DFT results

KAlC2O6 (R-3); LDA; volume: 10.8 Å³/atom
HgBr$_3$ (C2, #5); HSE06 (remark: doubtful: it relaxed to a cell whose proportions differ from the given one's by over 8%); volume: 42.5 Å³/atom
GaRh$_4$Mg$_2$Si (P4/mmm, #123); MACE-MPA-0 (machine-learned potential); volume: 14.0 Å³/atom
CuBa$_4$NaC$_2$O$_{10}$ (I$\bar{4}$2m, #121), at 12 GPa; PBEsol; volume: 12.7 Å³/atom
AlPt$_3$ (Pm$\bar{3}$m, #221); CHGNet 0.3.0 (machine-learned potential); volume: 15.1 Å³/atom
Hf2ZrZn3Al6 (C2/m); rev-vdW-DF2; volume: 16.6 Å³/atom
Cu$_3$Nb (P4/mmm, #123); PBEsol; volume: 12.9 Å³/atom
Ga$_2$InAlAs$_3$Sb (Amm2, #38), (001) in-plane biaxial strain of +4.5%; PBEsol; volume: 26.6 Å³/atom
SnTe$_3$ (P4/mmm, #123); PET-OMAD-S (machine-learned potential); volume: 31.0 Å³/atom
AlCuCaBa (R3m, #160); PBEsol; volume: 31.8 Å³/atom
AlGa$_3$N$_4$ (R3m, #160), -1.6% [11$\bar{2}$0] uniaxial strain; GFN1-xTB (tight binding); volume: 12.7 Å³/atom
YbWF6 (Fm-3m); HSE06; volume: 19.5 Å³/atom
In$_2$At$_3$ (I4$_1$/amd, #141); LDA; volume: 38.0 Å³/atom
Al$_7$P$_3$AsSb$_3$ (R3m, #160); PET-MAD-S 1.6+D3(BJ) (machine-learned potential); volume: 24.1 Å³/atom
BaSi$_2$ (P6$_3$mc, #186); r²SCAN; volume: 26.7 Å³/atom [experiment: BaSi2 (P-3m1): volume 25.20 Å³/atom (diffraction)]
Bi$_2$O$_2$Se (I4/mmm, #139); AM05; volume: 18.3 Å³/atom [experiment: volume 18.49 Å³/atom (diffraction)]
Ag$_2$RbFrTe$_2$ (C2/m, #12); HSEsol; volume: 35.4 Å³/atom
Cu$_2$Ge (Fm$\bar{3}$m, #225); HSE06; volume: 15.3 Å³/atom
BiInNi$_2$Ti$_2$ (I$\bar{4}$2d, #122); vdW-DF3-opt2; volume: 17.7 Å³/atom
GaPdSc (P$\bar{6}$m2, #187); LDA; volume: 16.3 Å³/atom
AuLaSrSTe$_2$ (Cmcm, #63), (001) in-plane biaxial strain of +1.6%; PET-OMat-S (machine-learned potential); volume: 30.2 Å³/atom
IrMo$_2$ (P$\bar{6}$m2, #187); PET-OMat-S (machine-learned potential); volume: 15.4 Å³/atom
AuRbSeSO$_8$ (P1, #1); LDA; volume: 14.2 Å³/atom
BF$_2$ (P2$_1$/c, #14), at 1 GPa; PET-OMAD-S+D3(BJ) (machine-learned potential) (remark: doubtful: it relaxed to a cell whose proportions differ from the given one's by over 8%); volume: 12.4 Å³/atom [experiment: BF2 (P21/c) at ambient pressure: volume 14.07 Å³/atom (diffraction)]